When Al2Zr4CN in P-3m1 (biaxial ε∥ = +1.2%, (0001) plane) is calculated with PBEsol, the volume is 16.8 Å³ per atom.
When Bi3Te2Se in P3m1 is calculated with PBE+D3(BJ), the volume is 31.9 Å³ per atom.
When MoWS2Se2 in P-6m2 is calculated with GFN1-xTB (tight binding), the volume is 18.2 Å³ per atom.
When ScB2N3 in Cm (biaxial ε∥ = +1%, (001) plane) is calculated with SevenNet-0 (machine-learned potential), the volume is 8.7 Å³ per atom.
We ran PBE on YScN2 in P4/mmm and found that its volume is 13.2 Å³ per atom.
We ran PET-OMAD-S+D3(BJ) (machine-learned potential) on AlInPSb in Pmm2 (-1% axial strain in the [001] direction) and found that its volume is 26.0 Å³ per atom.
We ran PBEsol on PbHfSrBaO6 in F-43m and found that its volume is 14.6 Å³ per atom.
We ran r2SCAN on α-MnAs and found that its volume is 17.3 Å³ per atom. When MnAs (Pnma) is measured, the volume is 16.73 Å³/atom (diffraction).